Task: estimate the PET-OMAD-S (machine-learned potential) result for BC3Nb6 (Amm2).
Answer: formation energy from the elements -0.39 eV per atom

Q: What does PBEsol give for Sn2Pb6Se5Te2S (Pm)?
A: The formation energy from the elements is -0.45 eV per atom.

Q: What does r2SCAN give for AuCu3Sn4 (P-3m1) (remark: doubtful: it includes the strain energy of another functional's geometry)?
A: The formation energy from the elements is -0.04 eV per atom.

Task: estimate the PBE+D3(BJ) result for a sheet of hexagonal GaTe (P63/mmc) (1 layer).
Answer: formation energy from the elements -0.24 eV per atom

Experimentally, CaH2O2 (P-3m1) has a formation enthalpy of -985.2 kJ/mol (portlandite, 298.15 K).
Q: What does r2SCAN+D3(BJ) give for CaH2O2 (P-3m1) (remark: doubtful: it includes the strain energy of another functional's geometry)?
A: The formation energy from the elements is -2.04 eV per atom.

Q: What does MACE-MPA-0 (machine-learned potential) give for BiSSb3Se4Te (Cm) (remark: doubtful: it includes the strain energy of another functional's geometry)?
A: The formation energy from the elements is -0.21 eV per atom.

Q: What does r2SCAN+rVV10 give for MoReS3Se (Pm) (remark: doubtful: it includes the strain energy of another functional's geometry)?
A: The formation energy from the elements is -0.66 eV per atom.

Task: estimate the PBEsol result for Pb2SSe3Sn2 (I4/mmm).
Answer: formation energy from the elements -0.49 eV per atom

Q: What does PBE give for CdS3Zn2 (I-4m2)?
A: The formation energy from the elements is -0.74 eV per atom.

Task: estimate the MACE-MPA-0 (machine-learned potential) result for CoGe6Ir2Mn3 (Cmmm).
Answer: formation energy from the elements -0.14 eV per atom

Task: estimate the MACE-MPA-0 (machine-learned potential) result for Sc2AlBiO6 (R3).
Answer: formation energy from the elements -2.91 eV per atom

Q: What does revTPSS give for CdHgSe4Zn2 (Pm) (remark: doubtful: it includes the strain energy of another functional's geometry)?
A: The formation energy from the elements is -0.46 eV per atom.

Task: estimate the LDA result for NSe3Tl3 (R3m).
Answer: formation energy from the elements 0.08 eV per atom

Task: estimate the LDA result for Cl3Cs2F3Si (Fmm2).
Answer: formation energy from the elements -2.60 eV per atom

Task: estimate the WC result for Na4SnS4 (P-421c) (remark: doubtful: it includes the strain energy of another functional's geometry).
Answer: formation energy from the elements -1.03 eV per atom

In the lab, O4TiZr (orthorhombic alpha-PbO2 type, disordered, Pbcn) shows a formation enthalpy of -2015 kJ/mol (powder, 298 K, oxide-melt solution calorimetry with tabulated oxide enthalpies).
Task: estimate the MACE-MPA-0 (machine-learned potential) result for O4TiZr (P21/m).
Answer: formation energy from the elements -3.29 eV per atom

Task: estimate the LDA result for As4CaFe4Sr (Cmmm) (remark: doubtful: it includes the strain energy of another functional's geometry).
Answer: formation energy from the elements -0.58 eV per atom

Q: What does rev-vdW-DF2 give for Hg4TeSO8 (P2)?
A: The formation energy from the elements is -0.82 eV per atom.

Experiment gives OPb (Pbcm) a formation enthalpy of -217.3 kJ/mol (at 298 K).
Task: estimate the PBE+D3(BJ) result for beta-OPb (Pbcm).
Answer: formation energy from the elements -1.13 eV per atom

Q: What does revPBE give for GeN4Si2 (P21/m) (remark: doubtful: it includes the strain energy of another functional's geometry)?
A: The formation energy from the elements is -0.63 eV per atom.

Task: estimate the SevenNet-l3i5 (machine-learned potential) result for Cs2FI (P4/mbm).
Answer: formation energy from the elements -2.09 eV per atom

Q: What does PBE give for GeSnO4 (Pmn21) (remark: doubtful: it includes the strain energy of another functional's geometry)?
A: The formation energy from the elements is -1.41 eV per atom.

Task: estimate the PET-MAD-S 1.6+D3(BJ) (machine-learned potential) result for C2GeSi3 (C2).
Answer: formation energy from the elements 0.09 eV per atom

Q: What does MS2 give for RuIrGaAl (P4mm) (remark: doubtful: it includes the strain energy of another functional's geometry)?
A: The formation energy from the elements is -0.65 eV per atom.